Q: What does DFT-PBEsol give for Bi4Ta2O11 [No. 2]?
A: The harmonic mean of the directional hole effective masses is 2.654 m_e.

Q: What does TASK give for post-perovskite CaPtO3 (+1.5% shear deformation between [100] and [010]) (remark: doubtful)?
A: The harmonic mean of the directional hole effective masses is 2.153 m_e.

Q: What does DFT-r2SCAN give for LiHf2Cl6 [P-31m] (at 1 GPa)?
A: The density of states N(E) averaged over approximately E_F ± 0.2 eV is 0.779 states/eV per atom.

Q: What does PET-OMAD-S (machine-learned potential) give for Sc6TeSe [Amm2] (+1% biaxial strain in the (001) plane)?
A: The total energy per atom referenced to zero strain is 1.695 meV per atom and the direction-averaged in-plane stress σ_ip (positive for tension) is 1.238 GPa.

Q: What does SCAN+rVV10 give for Pt2Si [I4/mmm] (+3.6% biaxial strain in the (100) plane)?
A: The mean atomic volume is 15 Å³/atom.
In experiments on unstrained Pt2Si (I4/mmm), the volume is 15.49 Å³/atom (diffraction).

Task: estimate the DD-r2SCANH result for Sr4MgTe5 [No. 139].
Answer: theoretical minimum vertical band gap 2.664 eV

Q: What does DFT (LDA) give for Ni6Pd2Sn3Sb [Pmm2] (+0.5% uniaxial strain along [001])?
A: The density of states N(E) averaged over approximately E_F ± 0.4 eV is 0.656 states/eV per atom.

Task: estimate the DFT-PBEsol result for CuFeBr2I2 [No. 1] (biaxial ε_∥ = +2%, (001) plane).
Answer: magnetization M 0.0 μ_B/atom

Q: What does DFT-r2SCAN give for NbMoPt6 [P4/mmm] (-1.5% biaxial strain in the (001) plane, other dimensions held)?
A: The magnetization M is 0.4 μ_B/atom.

Task: estimate the DFT-PBEsol result for LaInS2 [No. 166] (0.5 GPa).
Answer: effective mass of electrons 1.12 m_e

Task: estimate the DFT-PBEsol result for NbAu2 [No. 191] (biaxial ε_∥ = +3%, (0001) plane).
Answer: total energy per atom referenced to zero strain 39.52 meV per atom and direction-averaged in-plane stress σ_ip (positive for tension) 11.96 GPa

Task: estimate the DFT-PBEsol result for MnInF6 [No. 166].
Answer: min. optical phonon freq. at Γ (imag. as negative) -80.64 cm⁻¹

Task: estimate the PET-MAD-S 1.6 (machine-learned potential) result for TiNb4C4 [No. 87].
Answer: stiffness matrix element C44 119.5 GPa, Poisson's ratio ν_H in the Hill approximation 0.232, polycrystalline longitudinal sound velocity 7.543 km s⁻¹, aggregate shear-wave velocity V_S 4.455 km s⁻¹ and elastic-constant Debye temperature T_D 637.0 K

Q: What does DFT-PBEsol give for KAuCdSe2 [No. 13]?
A: The harmonic mean of the directional hole effective masses is 0.746 m_e, the polycrystalline shear modulus in the Voigt-Reuss-Hill approximation is 7.17 GPa, the modulus of elasticity (Hill average) is 19.33 GPa, the Poisson's ratio ν_H in the Hill approximation is 0.348 and the polycrystalline longitudinal sound velocity is 2.256 km s⁻¹.

Q: What does DFT-PBEsol give for Mg4SiGe3P2As6 [P1] (-0.75% uniaxial strain along [001])?
A: The effective mass of electrons is 0.14 m_e.

Q: What does optB88-vdW give for CdAlH5 [No. 71]?
A: The density of states N(E) averaged over approximately E_F ± 0.2 eV is 0.015 states/eV per atom.

Task: estimate the DFT-r2SCAN result for SnSiSe [No. 129].
Answer: theoretical bandgap 0.0 eV

Task: estimate the r2SCAN+D3(BJ) result for C6H11NSe5 [No. 1] (2 GPa).
Answer: effective mass of electrons 1.33 m_e

Task: estimate the rVV10 result for FeCo4Pt [No. 191].
Answer: density of states N(E) averaged over approximately E_F ± 0.2 eV 0.851 states/eV per atom, near-E_F spin polarization -67.19 %, maximum atom-resolved spin moment 2.719 Bohr magnetons, E_MAE (easy axis > 0) -0.805 meV per atom, MAE per unit volume (positive for easy-axis anisotropy) -10.52 MJ/m³ and orbital part of the moment on the most strongly magnetic element 0.061 Bohr magnetons

Q: What does DFT-r2SCAN give for Cs2Rb2KCuBi2 [R-3m]?
A: The heat of formation is -0.4 eV per atom.

Task: estimate the DFT-r2SCAN result for CrIr5As [P4/mmm] (on the lattice of CrPt5As).
Answer: density of states N(E) averaged over approximately E_F ± 0.2 eV 0.673 states/eV per atom, near-E_F spin polarization 26.86 % and maximum atom-resolved spin moment 1.991 Bohr magnetons

Task: estimate the DFT-r2SCAN result for Nb5CrC3N3 [No. 156].
Answer: heat of formation -0.7 eV per atom

Q: What does PBEsol+DMFT give for ScTiCu4Ga2 [No. 123]?
A: The long-time d-shell moment in the paramagnet (maximum over sites) is 0.663 Bohr magnetons, the largest instantaneous d-shell magnetic moment is 1.751 Bohr magnetons and the quasiparticle mass enhancement is 1.404.

Task: estimate the PBEsol+DMFT result for CrIr7 [No. 225] (biaxial ε_∥ = -1.5%, (111) plane).
Answer: long-time d-shell moment in the paramagnet (maximum over sites) 1.037 Bohr magnetons, largest instantaneous d-shell magnetic moment 2.306 Bohr magnetons and quasiparticle mass enhancement 1.382